[r2SCAN+rVV10] C6H10N4O4 (P-1, No. 2): V/N = 8.5 Å^3/atom; vs lab value: volume = 9.47 Å³/atom (150 K, diffraction)